HSE06 gives CaSc2O4 (space group Fd-3m) a lattice thermal conductivity along a at 300 K by the Boltzmann equation in HSE06 of 14.18 W/(m K), a lattice thermal conductivity along b at 300 K by the Boltzmann equation in HSE06 of 14.18 W/(m K), a lattice thermal conductivity along c at 300 K by the Boltzmann equation in HSE06 of 14.18 W/(m K), a free path beyond which half of the heat is carried at 300 K by the Boltzmann equation in HSE06 of 65.4 nm, a mean lattice thermal conductivity with one isotope of each element at 300 K by the Boltzmann equation in HSE06 of 14.28 W/(m K) and a share of the heat-carrying phonons' scattering that is by four-phonon collisions at 300 K by the Boltzmann equation in HSE06 of 3.1 %.

HSE06 predicts that Mn(SeO3)2 (space group P21/c) (remark: without scattering by spins) has a lattice thermal conductivity along a at 300 K by the Boltzmann equation in HSE06 of 16.02 W/(m K), a lattice thermal conductivity along b at 300 K by the Boltzmann equation in HSE06 of 6.58 W/(m K), a lattice thermal conductivity along c at 300 K by the Boltzmann equation in HSE06 of 11.82 W/(m K), a mean lattice thermal conductivity with one isotope of each element at 300 K by the Boltzmann equation in HSE06 of 11.15 W/(m K) and a lattice thermal conductivity in its best direction at 300 K by the Boltzmann equation in HSE06 of 16.04 W/(m K).

HSE06 predicts that Lu2ZrO5 (space group Cmcm) has a lattice thermal conductivity along a at 300 K by the Boltzmann equation in HSE06 of 12.87 W/(m K), a lattice thermal conductivity along b at 300 K by the Boltzmann equation in HSE06 of 9.09 W/(m K), a lattice thermal conductivity along c at 300 K by the Boltzmann equation in HSE06 of 14.19 W/(m K), a free path beyond which half of the heat is carried at 300 K by the Boltzmann equation in HSE06 of 89.5 nm, a mean lattice thermal conductivity with one isotope of each element at 300 K by the Boltzmann equation in HSE06 of 12.08 W/(m K) and a share of the heat-carrying phonons' scattering that is by four-phonon collisions at 300 K by the Boltzmann equation in HSE06 of 5.0 %.

HSE06 gives CsLi6NbO6 (space group R-3m) a lattice thermal conductivity along a at 300 K by the Boltzmann equation in HSE06 of 4.98 W/(m K), a lattice thermal conductivity along b at 300 K by the Boltzmann equation in HSE06 of 4.98 W/(m K), a lattice thermal conductivity along c at 300 K by the Boltzmann equation in HSE06 of 5.16 W/(m K), a free path beyond which half of the heat is carried at 300 K by the Boltzmann equation in HSE06 of 35.5 nm, a mean lattice thermal conductivity with one isotope of each element at 300 K by the Boltzmann equation in HSE06 of 5.08 W/(m K) and a share of the heat-carrying phonons' scattering that is by four-phonon collisions at 300 K by the Boltzmann equation in HSE06 of 4.8 %.

HSE06 predicts that MgZn3O4 (space group Cm) has a lattice thermal conductivity along a at 300 K by the Boltzmann equation in HSE06 of 30.72 W/(m K), a lattice thermal conductivity along b at 300 K by the Boltzmann equation in HSE06 of 36.49 W/(m K), a lattice thermal conductivity along c at 300 K by the Boltzmann equation in HSE06 of 30.67 W/(m K), a free path beyond which half of the heat is carried at 300 K by the Boltzmann equation in HSE06 of 160.5 nm, a mean lattice thermal conductivity with one isotope of each element at 300 K by the Boltzmann equation in HSE06 of 35.05 W/(m K) and a share of the heat-carrying phonons' scattering that is by four-phonon collisions at 300 K by the Boltzmann equation in HSE06 of 6.9 %.

HSE06 gives orthorhombic Y2TiO5 (space group Pnma) a lattice thermal conductivity along a at 300 K by the Boltzmann equation in HSE06 of 5.77 W/(m K), a lattice thermal conductivity along b at 300 K by the Boltzmann equation in HSE06 of 9.78 W/(m K), a lattice thermal conductivity along c at 300 K by the Boltzmann equation in HSE06 of 6.24 W/(m K), a free path beyond which half of the heat is carried at 300 K by the Boltzmann equation in HSE06 of 53.8 nm, a mean lattice thermal conductivity with one isotope of each element at 300 K by the Boltzmann equation in HSE06 of 7.28 W/(m K) and a share of the heat-carrying phonons' scattering that is by four-phonon collisions at 300 K by the Boltzmann equation in HSE06 of 2.9 %.

HSE06 gives CrTiSbO6 (space group P42nm) (remark: without scattering by spins) a lattice thermal conductivity along a at 300 K by the Boltzmann equation in HSE06 of 19.60 W/(m K), a lattice thermal conductivity along b at 300 K by the Boltzmann equation in HSE06 of 19.60 W/(m K), a lattice thermal conductivity along c at 300 K by the Boltzmann equation in HSE06 of 21.85 W/(m K), a mean lattice thermal conductivity with one isotope of each element at 300 K by the Boltzmann equation in HSE06 of 20.56 W/(m K) and a lattice thermal conductivity in its best direction at 300 K by the Boltzmann equation in HSE06 of 21.85 W/(m K).

HSE06 predicts that SrLaMgRuO6 (space group Pc) (remark: without scattering by spins) has a lattice thermal conductivity along a at 300 K by the Boltzmann equation in HSE06 of 3.62 W/(m K), a lattice thermal conductivity along b at 300 K by the Boltzmann equation in HSE06 of 3.15 W/(m K), a lattice thermal conductivity along c at 300 K by the Boltzmann equation in HSE06 of 3.62 W/(m K), a mean lattice thermal conductivity with one isotope of each element at 300 K by the Boltzmann equation in HSE06 of 3.48 W/(m K) and a lattice thermal conductivity in its best direction at 300 K by the Boltzmann equation in HSE06 of 3.65 W/(m K).

In the lab, Sc2SiO5 (C2/c) shows a thermal conductivity of 7.5 W/(m K) (monoclinic C2/c, single crystal, 303 K, undoped). HSE06 gives X2-Sc2SiO5 (space group C2/c) a lattice thermal conductivity along a at 300 K by the Boltzmann equation in HSE06 of 3.49 W/(m K), a lattice thermal conductivity along b at 300 K by the Boltzmann equation in HSE06 of 2.85 W/(m K), a lattice thermal conductivity along c at 300 K by the Boltzmann equation in HSE06 of 3.08 W/(m K), a free path beyond which half of the heat is carried at 300 K by the Boltzmann equation in HSE06 of 17.0 nm, a mean lattice thermal conductivity with one isotope of each element at 300 K by the Boltzmann equation in HSE06 of 3.09 W/(m K) and a share of the heat-carrying phonons' scattering that is by four-phonon collisions at 300 K by the Boltzmann equation in HSE06 of 12.8 %.

HSE06 gives CuInTeS (space group I212121) a lattice thermal conductivity along a at 300 K by the Boltzmann equation in HSE06 of 4.92 W/(m K), a lattice thermal conductivity along b at 300 K by the Boltzmann equation in HSE06 of 4.55 W/(m K), a lattice thermal conductivity along c at 300 K by the Boltzmann equation in HSE06 of 4.22 W/(m K), a free path beyond which half of the heat is carried at 300 K by the Boltzmann equation in HSE06 of 91.4 nm, a mean lattice thermal conductivity with one isotope of each element at 300 K by the Boltzmann equation in HSE06 of 4.60 W/(m K) and a share of the heat-carrying phonons' scattering that is by four-phonon collisions in HSE06 at 300 K of 16.7 %.

HSE06 gives Zr3O3N2 (space group Cmcm) a lattice thermal conductivity along a at 300 K by the Boltzmann equation in HSE06 of 16.35 W/(m K), a lattice thermal conductivity along b at 300 K by the Boltzmann equation in HSE06 of 12.77 W/(m K), a lattice thermal conductivity along c at 300 K by the Boltzmann equation in HSE06 of 17.95 W/(m K), a free path beyond which half of the heat is carried at 300 K by the Boltzmann equation in HSE06 of 91.8 nm, a mean lattice thermal conductivity with one isotope of each element at 300 K by the Boltzmann equation in HSE06 of 15.87 W/(m K) and a share of the heat-carrying phonons' scattering that is by four-phonon collisions at 300 K by the Boltzmann equation in HSE06 of 4.5 %.

HSE06 predicts that SnSiO4 (space group I-4) has a lattice thermal conductivity along a at 300 K by the Boltzmann equation in HSE06 of 2.92 W/(m K), a lattice thermal conductivity along b at 300 K by the Boltzmann equation in HSE06 of 2.92 W/(m K), a lattice thermal conductivity along c at 300 K by the Boltzmann equation in HSE06 of 2.04 W/(m K), a free path beyond which half of the heat is carried at 300 K by the Boltzmann equation in HSE06 of 7.7 nm, a mean lattice thermal conductivity with one isotope of each element at 300 K by the Boltzmann equation in HSE06 of 2.64 W/(m K) and a share of the heat-carrying phonons' scattering that is by four-phonon collisions at 300 K by the Boltzmann equation in HSE06 of 65.5 %.

HSE06 predicts that ZnGa10O16 (space group R3m) has a lattice thermal conductivity along a at 300 K by the Boltzmann equation in HSE06 of 12.55 W/(m K), a lattice thermal conductivity along b at 300 K by the Boltzmann equation in HSE06 of 12.55 W/(m K), a lattice thermal conductivity along c at 300 K by the Boltzmann equation in HSE06 of 12.91 W/(m K), a free path beyond which half of the heat is carried at 300 K by the Boltzmann equation in HSE06 of 95.4 nm, a mean lattice thermal conductivity with one isotope of each element at 300 K by the Boltzmann equation in HSE06 of 12.78 W/(m K) and a share of the heat-carrying phonons' scattering that is by four-phonon collisions at 300 K by the Boltzmann equation in HSE06 of 3.8 %.

HSE06 gives MgCdSi2As4 (space group I-4) a lattice thermal conductivity along a at 300 K by the Boltzmann equation in HSE06 of 10.89 W/(m K), a lattice thermal conductivity along b at 300 K by the Boltzmann equation in HSE06 of 10.89 W/(m K), a lattice thermal conductivity along c at 300 K by the Boltzmann equation in HSE06 of 9.68 W/(m K), a free path beyond which half of the heat is carried at 300 K by the Boltzmann equation in HSE06 of 278.0 nm, a mean lattice thermal conductivity with one isotope of each element at 300 K by the Boltzmann equation in HSE06 of 10.67 W/(m K) and a share of the heat-carrying phonons' scattering that is by four-phonon collisions at 300 K by the Boltzmann equation in HSE06 of 11.0 %.

HSE06 predicts that SrCaMnO4 (space group I4mm) (remark: without scattering by spins) has a lattice thermal conductivity along a at 300 K by the Boltzmann equation in HSE06 of 5.73 W/(m K), a lattice thermal conductivity along b at 300 K by the Boltzmann equation in HSE06 of 5.73 W/(m K), a lattice thermal conductivity along c at 300 K by the Boltzmann equation in HSE06 of 3.26 W/(m K), a mean lattice thermal conductivity with one isotope of each element at 300 K by the Boltzmann equation in HSE06 of 4.92 W/(m K) and a lattice thermal conductivity in its best direction at 300 K by the Boltzmann equation in HSE06 of 5.73 W/(m K).

HSE06 predicts that BaSn2O5 (space group Pbam) has a lattice thermal conductivity along a at 300 K by the Boltzmann equation in HSE06 of 6.18 W/(m K), a lattice thermal conductivity along b at 300 K by the Boltzmann equation in HSE06 of 9.42 W/(m K), a lattice thermal conductivity along c at 300 K by the Boltzmann equation in HSE06 of 9.05 W/(m K), a free path beyond which half of the heat is carried at 300 K by the Boltzmann equation in HSE06 of 101.7 nm, a mean lattice thermal conductivity with one isotope of each element at 300 K by the Boltzmann equation in HSE06 of 8.33 W/(m K) and a share of the heat-carrying phonons' scattering that is by four-phonon collisions at 300 K by the Boltzmann equation in HSE06 of 3.7 %.

HSE06 gives RhAs2 (space group P21/c) a lattice thermal conductivity along a at 300 K by the Boltzmann equation in HSE06 of 31.99 W/(m K), a lattice thermal conductivity along b at 300 K by the Boltzmann equation in HSE06 of 35.93 W/(m K), a lattice thermal conductivity along c at 300 K by the Boltzmann equation in HSE06 of 34.67 W/(m K), a free path beyond which half of the heat is carried at 300 K by the Boltzmann equation in HSE06 of 103.6 nm, a mean lattice thermal conductivity with one isotope of each element at 300 K by the Boltzmann equation in HSE06 of 33.42 W/(m K) and a share of the heat-carrying phonons' scattering that is by four-phonon collisions at 300 K by the Boltzmann equation in HSE06 of 3.8 %.

HSE06 predicts that BaSb2O6 (space group P-31m) has a lattice thermal conductivity along a at 300 K by the Boltzmann equation in HSE06 of 10.87 W/(m K), a lattice thermal conductivity along b at 300 K by the Boltzmann equation in HSE06 of 10.87 W/(m K), a lattice thermal conductivity along c at 300 K by the Boltzmann equation in HSE06 of 3.85 W/(m K), a free path beyond which half of the heat is carried at 300 K by the Boltzmann equation in HSE06 of 25.5 nm, a mean lattice thermal conductivity with one isotope of each element at 300 K by the Boltzmann equation in HSE06 of 8.60 W/(m K) and a share of the heat-carrying phonons' scattering that is by four-phonon collisions at 300 K by the Boltzmann equation in HSE06 of 8.2 %.

HSE06 gives CdZn3Se4 (space group P-43m) a lattice thermal conductivity along a at 300 K by the Boltzmann equation in HSE06 of 8.83 W/(m K), a lattice thermal conductivity along b at 300 K by the Boltzmann equation in HSE06 of 8.83 W/(m K), a lattice thermal conductivity along c at 300 K by the Boltzmann equation in HSE06 of 8.83 W/(m K), a free path beyond which half of the heat is carried at 300 K by the Boltzmann equation in HSE06 of 124.7 nm, a mean lattice thermal conductivity with one isotope of each element at 300 K by the Boltzmann equation in HSE06 of 9.11 W/(m K) and a share of the heat-carrying phonons' scattering that is by four-phonon collisions at 300 K by the Boltzmann equation in HSE06 of 15.0 %.

HSE06 predicts that Ca2Sc2Sn2O (space group I4/mmm) (remark: without scattering by electrons; metallic, and in good metals electrons carry most of the heat; the lattice part leaves out scattering by electrons, so may be too high) has a lattice thermal conductivity along a at 300 K by the Boltzmann equation in HSE06 of 6.82 W/(m K), a lattice thermal conductivity along b at 300 K by the Boltzmann equation in HSE06 of 6.82 W/(m K), a lattice thermal conductivity along c at 300 K by the Boltzmann equation in HSE06 of 1.97 W/(m K), a mean lattice thermal conductivity with one isotope of each element at 300 K by the Boltzmann equation in HSE06 of 5.31 W/(m K) and a lattice thermal conductivity in HSE06 at 300 K in the best direction of 6.82 W/(m K).

Experimentally, ZnS (F-43m) has a thermal conductivity of 27 W/(m K) (cubic, single crystal, undoped) and a thermal conductivity of 27 W/(m K) (300 K). HSE06 gives zinc-blende ZnS (space group F-43m) a lattice thermal conductivity along a at 300 K by the Boltzmann equation in HSE06 of 35.47 W/(m K), a lattice thermal conductivity along b at 300 K by the Boltzmann equation in HSE06 of 35.47 W/(m K), a lattice thermal conductivity along c at 300 K by the Boltzmann equation in HSE06 of 35.47 W/(m K), a free path beyond which half of the heat is carried at 300 K by the Boltzmann equation in HSE06 of 303.3 nm, a mean lattice thermal conductivity with one isotope of each element at 300 K by the Boltzmann equation in HSE06 of 39.53 W/(m K) and a share of the heat-carrying phonons' scattering that is by four-phonon collisions at 300 K by the Boltzmann equation in HSE06 of 17.4 %.

HSE06 gives YInTe2 (space group R-3m) a lattice thermal conductivity along a at 300 K by the Boltzmann equation in HSE06 of 1.14 W/(m K), a lattice thermal conductivity along b at 300 K by the Boltzmann equation in HSE06 of 1.14 W/(m K), a lattice thermal conductivity along c at 300 K by the Boltzmann equation in HSE06 of 0.79 W/(m K), a free path beyond which half of the heat is carried at 300 K by the Boltzmann equation in HSE06 of 7.4 nm, a mean lattice thermal conductivity with one isotope of each element at 300 K by the Boltzmann equation in HSE06 of 1.02 W/(m K) and a share of the heat-carrying phonons' scattering that is by four-phonon collisions at 300 K by the Boltzmann equation in HSE06 of 22.7 %.

In the lab, AlF3 (phase not stated) shows a thermal conductivity of 0.31 W/(m K) (cross-plane, 0.194-0.544 um film on sapphire). HSE06 predicts that alpha-AlF3 (space group R-3c) has a lattice thermal conductivity along a at 300 K by the Boltzmann equation in HSE06 of 16.69 W/(m K), a lattice thermal conductivity along b at 300 K by the Boltzmann equation in HSE06 of 16.69 W/(m K), a lattice thermal conductivity along c at 300 K by the Boltzmann equation in HSE06 of 19.79 W/(m K), a free path beyond which half of the heat is carried at 300 K by the Boltzmann equation in HSE06 of 9.0 nm, a mean lattice thermal conductivity with one isotope of each element at 300 K by the Boltzmann equation in HSE06 of 17.72 W/(m K) and a share of the heat-carrying phonons' scattering that is by four-phonon collisions at 300 K by the Boltzmann equation in HSE06 of 9.0 %.

HSE06 predicts that Au3SnAs7 (space group P21/m) (remark: without scattering by electrons; metallic, and in good metals electrons carry most of the heat; the lattice part leaves out scattering by electrons, so may be too high) has a lattice thermal conductivity along a at 300 K by the Boltzmann equation in HSE06 of 1.65 W/(m K), a lattice thermal conductivity along b at 300 K by the Boltzmann equation in HSE06 of 1.37 W/(m K), a lattice thermal conductivity along c at 300 K by the Boltzmann equation in HSE06 of 1.63 W/(m K), a mean lattice thermal conductivity with one isotope of each element at 300 K by the Boltzmann equation in HSE06 of 1.56 W/(m K) and a lattice thermal conductivity in its best direction at 300 K by the Boltzmann equation in HSE06 of 1.69 W/(m K).